| compound | symmetry | case | functional | remark | result | expt. |
|---|---|---|---|---|---|---|
| rhombohedral CaPbSe₂ | No. 166 | - | MACE-MPA-0 (machine-learned potential) | - | wavenumber of the lowest-lying optical phonon at the Brillouin zone centre (negative if imaginary) 51.16 cm^-1 | - |
| tetragonal SrHfSb₂Te₂ | No. 99 | - | GGA-PBE | - | formation energy per atom -0.8 eV/atom | - |
| monoclinic CuMnO₂ | No. 12 | +3.6% shear strain between [001] and [010] | GGA-PBEsol | not the ground state | net magnetic moment μ 1.0 μB per atom | - |
| trigonal HfNb₂O₆ | No. 164 | - | MACE-MPA-0 (machine-learned potential) | - | Voigt–Reuss–Hill shear modulus 78.71 GPa; Young's modulus E in the Hill approximation 215.9 GPa; single-crystal elastic constant C11 391.0 GPa; single-crystal elastic constant C12 202.2 GPa; single-crystal elastic constant C13 251.7 GPa; single-crystal elastic constant C33 325.4 GPa | - |
| monoclinic Mo₄S₃Te₅ | No. 8 | -3.6% uniaxial strain along [010] | optB88-vdW | - | hole conductivity effective mass (directional harmonic mean) 1.146 m0 | - |
| tetragonal Ti₂CdN₂ | No. 99 | at 10 GPa | GGA-PBEsol | - | V/N 14 Å³/atom | - |
| ThCr2Si2-type LaNi₂As₂ | - | - | r²SCAN | - | ρ_calc 7.834 g/cm3; average nearest-neighbor distance 2.535 angstrom; a-axis length 4.133 angstrom; c-axis length 10.08 angstrom; mean bond length between the As site and its 4 nearest neighbours 2.361 angstrom | c = 9.93 Å (tetragonal ThCr2Si2-type, diffraction) |
| tetragonal ThPd₂Si₂ | No. 139 | +2.4% biaxial strain in the (001) plane | LAK | - | density of states within about 0.2 eV of the Fermi energy 0.403 states/eV per atom | - |
| orthorhombic MnPtNi₂ | No. 47 | - | SevenNet-l3i5 (machine-learned potential) | not the ground state | formation energy per atom -0.1 eV/atom | - |
| monoclinic KBiZr₂O₆ | No. 12 | - | r2SCAN+D3(BJ) | - | V/N 18 Å³/atom | - |
| HfSnO4 | Cmmm | at 7.5 GPa | GGA-PBEsol | - | calculated smallest direct gap 2.551 eV | - |
| monoclinic Ag₄CuInSn₂ | No. 6 | - | GGA-PBEsol | - | density of states within about 0.2 eV of the Fermi energy 0.304 states/eV per atom | - |
| trigonal InGaAsSb | No. 156 | +3% shear strain between [0001] and [1-100] | GGA-PBEsol | - | energy difference ΔE with respect to the unstrained lattice 1.751 meV atom⁻¹; shear stress 0.661 GPa | - |
| rhombohedral CrFeCo₆Si₈ | No. 146 | - | GGA-PBEsol | - | ρ_calc 6.597 g/cm3; average nearest-neighbor distance 2.286 angstrom; a-axis length 6.247 angstrom; c-axis length 15.33 angstrom; mean bond length between the Cr site and its 13 nearest neighbours 2.536 angstrom | - |
| tetragonal BaSrZr₂O₆ | No. 123 | -0.75% biaxial strain in the (001) plane | rVV10 | - | calculated smallest direct gap 3.523 eV | - |
| orthorhombic Y₃GaN₄ | No. 65 | on the lattice of Y3InN4 | HSE06@PBE | - | calculated energy gap 1.8 eV | - |
| rhombohedral Cs₂LiScCl₆ | No. 166 | +1.2% biaxial strain in the (10-10) plane | GGA-PBEsol | - | V/N 27 Å³/atom | unstrained Cs2LiScCl6 (R-3m): volume 27.66 Å³/atom (diffraction) |
| rhombohedral In₂TeSe | No. 160 | - | rVV10 | - | formation energy per atom -0.4 eV/atom | - |
| tetragonal CoNiSi₂ | No. 123 | -3.6% biaxial strain in the (100) plane | PET-OMat-S (machine-learned potential) | - | V/N 11 Å³/atom | - |
| orthorhombic AgCuAu₂Sn₂ | No. 63 | +1.2% biaxial strain in the (001) plane | GGA-PBEsol | - | density of states within about 0.4 eV of the Fermi energy 0.331 states/eV per atom; mean in-plane stress σ∥ (positive = tensile) 1.905 GPa | - |
| trigonal Pt₃SSe₅ | No. 156 | -1% biaxial strain in the (0001) plane | rVV10 | - | density of states within about 0.2 eV of the Fermi energy 0.213 states/eV per atom | - |
| hexagonal CaAuAs | No. 194 | - | rSCAN | doubtful: it includes the strain energy of another functional's geometry | formation energy per atom -1.0 eV/atom | - |
| rhombohedral GaAlP₂ | No. 160 | -2.4% biaxial strain in the (0001) plane | LDA | - | energy difference ΔE with respect to the unstrained lattice 15.05 meV atom⁻¹; mean in-plane stress σ∥ (positive = tensile) -5.227 GPa | - |
| trigonal Mg₄GeSiO₈ | No. 156 | - | GGA-PBEsol | doubtful: it includes the strain energy of another functional's geometry | formation energy per atom -2.6 eV/atom | - |